* Na2SiO3 [Cc]: r2SCAN+rVV10 density ρ 2.76 g/cm3, E_hull (compound itself excluded from the hull) 51 meV per atom, atomisation energy per atom 5.14 eV/atom [expt.: Na2SiO3 (orthorhombic, Cmc21): density 2.61 g/cm³ (293 K)]
* K3Ba5Cu10Te16 [P4mm], wavelength: 555, thickness: 200: r2SCAN, for the best-conducting or the mean polarisation energy ħω_pl of the lowest plasma resonance (highest-conductivity or mean polarisation) 1.73 eV
* TaW2Te6 [Cm], wavelength: 633, thickness: 10: DFT-r2SCAN smallest eigenvalue of the plasma frequency tensor 0.58 eV, photon-energy span of the optically clear window above the lowest-lying plasmon mode 0.32 eV, optical reflectance for 633 nm light 41 %, localised surface plasmon Q factor (−ε1/ε2) for 633 nm light 0.00, CIE 1976 lightness (L*) 72, redness (a*) -3
* L12 YPt3: DFT-PBEsol average volume per atom 17 Å^3/atom [expt.: volume 16.93 Å³/atom (diffraction)]
* Mg3NiZnSn3 [Cm]: r2SCAN, for the best-conducting or the mean polarisation energy ħω_pl of the lowest plasma resonance (highest-conductivity or mean polarisation) 13.35 eV
* RbICl2 [P2_1/c]: r2SCAN+rVV10 conduction-band effective mass 1.77 m0
* NaPd2PtCd2 [P4/mmm]: DFT-r2SCAN average volume per atom 17 Å^3/atom
* Gd2SnO2Br4 [Imm2]: r2SCAN+rVV10 enthalpy of formation -2.4 eV/atom
* CaNH [R3m], gap: HSE06, wavelength: 589, thickness: 500: r2SCAN with independent particles and HSE06's gap, where absorption reaches 1 per μm (remark: by direct transitions alone, 0.88 eV above the indirect gap) photon energy at which the absorption coefficient reaches 1 μm⁻¹ 3.98 eV
* Mg3WO6 [R3], temperature: 300: DFT-r2SCAN κL along the highest-κ direction at room temperature (r2SCAN, BTE) 6.91 W/mK, κL (avg., isotopically pure, 300 K, r2SCAN-BTE) 6.96 W/mK, 4-phonon to total scattering rate ratio for heat-carrying modes (phonon BTE, r2SCAN, 300 K) 4 %, cutoff MFP giving half of the total lattice thermal conductivity at room temperature by the BTE with the r2SCAN meta-GGA 54.8 nm
* Na11Si6As5Te22 [C2], gap: HSE06, wavelength: 589, thickness: 30: r2SCAN+rVV10 with independent particles and HSE06's gap polarization-dependent absorption edge shift 0.10 eV, absorption coefficient at 589 nm 16.03 per μm, maximum theoretical power conversion efficiency (PCE) of a solar absorber layer 30 nm thick 16.9 %, electronic contribution to the relative permittivity at the independent-particle level 10.94
* Pd2TiTe2 [I-42d]: r2SCAN+rVV10 E_hull (compound itself excluded from the hull) 28 meV per atom